[r2SCAN] Ag3 Ga1 Pd4 (I4/mmm): average volume per atom = 16 A^3/atom
[r2SCAN] ordered In₃Se₀.₇₅S₀.₂₅ (R-3m): average volume per atom = 26 A^3/atom
[r2SCAN] Bi2 S1 Sr4 (I4/mmm): average volume per atom = 38 A^3/atom
[r2SCAN] Cr1 Fe2 Mo3 (Amm2) (remark: doubtful): average volume per atom = 14 A^3/atom
[PBEsol] Pd1 Pt2 Si2 (P4/mbm): average volume per atom = 14 A^3/atom
[PET-OMat-S (machine-learned potential)] Cu1 Nb1 Ti1 (P4/nmm): average volume per atom = 16 A^3/atom
[SevenNet-l3i5 (machine-learned potential)] Ga1 Mg2 Y3 (C2/m): average volume per atom = 25 A^3/atom
[r2SCAN] C16 Ca3 La1 Y4 (I4mm): average volume per atom = 15 A^3/atom
[MACE-MPA-0+D3(BJ) (machine-learned potential)] Cu2 O4 Sc1 Y1 (P-3m1): average volume per atom = 14 A^3/atom
[PBEsol] Br3 Cd1 In1 (Pnma): average volume per atom = 29 A^3/atom
[r2SCAN] Nb2 O5 (Pbam): average volume per atom = 17 A^3/atom; vs lab value: Nb2 O5 (C2/c): volume = 11.91 Å³/atom (diffraction)
[LDA] Hf2Ag5Au3 (Amm2): average volume per atom = 17 A^3/atom